According to HSE06, CaZnGa2Al in I-4m2 has a V/N of 20 A^3/atom.
At the r2SCAN level, triclinic Ag4Zn2Si2Se3S5 in P1 shows a V/N of 22 A^3/atom.
At the r2SCAN level, trigonal FrRbAg2Te2 in P-3m1 shows a V/N of 37 A^3/atom.
According to HSE06, triclinic In5GaAl2O12 in P1 has a V/N of 11 A^3/atom.
According to OFR2, TiCoAgCu in P4mm (at 4 GPa) has a V/N of 13 A^3/atom.
According to PET-OMat-S (machine-learned potential), monoclinic W2TiC3 in Cm has a V/N of 11 A^3/atom.
At the r2SCAN level, orthorhombic Sr3SSe2 in Immm shows a V/N of 30 A^3/atom.
At the r2SCAN-L level, monoclinic InAlGa2N3As in Pm shows a V/N of 15 A^3/atom.
At the WC level, hexagonal TiVInC in P63mc shows a V/N of 14 A^3/atom.
At the vdW-DF3-opt2 level, tetragonal HfSnO4 in I-4m2 ((110)-plane biaxial strain: -0.8%) shows a V/N of 14 A^3/atom.
At the SCAN+rVV10 level, tetragonal YTiIr2 in P4/mmm shows a V/N of 17 A^3/atom.
According to PBEsol, monoclinic Cu2Ga2STe3 in C2 ((001)-plane biaxial strain: +2%) has a V/N of 25 A^3/atom.
According to r2SCAN, Ta2VFe3 in R-3m (remark: doubtful) has a V/N of 14 A^3/atom.
At the PBEsol level, monoclinic Rb4HIBr2 in P2/m shows a V/N of 40 A^3/atom.
At the LDA level, cubic zirconium monogermanide in Fm-3m shows a V/N of 19 A^3/atom.
At the rev-vdW-DF2 level, orthorhombic ordered PtSe0.5S0.5 in Fmmm (uniaxial [100] strain of -2.25%) shows a V/N of 20 A^3/atom.
According to PET-OMAD-S (machine-learned potential), monoclinic PbB2Se2S2 in C2 has a V/N of 20 A^3/atom.
According to r2SCAN, monoclinic AlBiO2 in C2/m has a V/N of 14 A^3/atom.
At the r2SCAN level, ZrVGe in P4/nmm shows a V/N of 17 A^3/atom.
According to HSE06, Y2Co3RuP4 in C222 has a V/N of 14 A^3/atom.
At the PET-OMAD-S (machine-learned potential) level, monoclinic Ag2Ga2SSe3 in C2 shows a V/N of 23 A^3/atom.
According to rVV10, monoclinic CoNiF2Br2 in Pm has a V/N of 19 A^3/atom.
According to PBEsol+D3, AuIn2 in Fm-3m (+1% biaxial strain in the (110) plane) has a V/N of 23 A^3/atom. As measured, unstrained AuIn2 (Fm-3m) has a volume of 22.91 Å³/atom (diffraction).
According to BLYP, rhombohedral ordered Sn0.2Ge0.8 in R3m (at p = 6 GPa) has a V/N of 25 A^3/atom.